Computed values

When BaSrScNbO6 (P4/nmm) (uniaxial [110] strain of -1.2%) is calculated with GGA-PBE, the average volume per atom is 13.9 A^3/atom.
We ran PET-OMat-S (machine-learned potential) on Ba3GeO5 (I4/mcm) and found that its average volume per atom is 18.0 A^3/atom.
When NbMoN2 (Imm2) ((001)-plane biaxial strain: +1.5%) is calculated with r2SCAN meta-GGA, the average volume per atom is 10.7 A^3/atom.
When GeSnC2 (R3m) is calculated with DFT-LDA, the average volume per atom is 13.4 A^3/atom.
We ran PET-MAD-S 1.6 (machine-learned potential) on TiRuCN (Cm) and found that its average volume per atom is 10.0 A^3/atom.
When ThCo3 (R-3m) is calculated with GGA-PBEsol, the average volume per atom is 14.1 A^3/atom.
We ran GGA-PBEsol on Ti2Ta2Ir5Ni (P4mm) and found that its average volume per atom is 14.8 A^3/atom.
When NiCu2Sn (Fm-3m) is measured, the volume is 13.26 Å³/atom (diffraction). We ran PET-OMat-S (machine-learned potential) on NiCu2Sn (Pmmn) and found that its average volume per atom is 13.8 A^3/atom.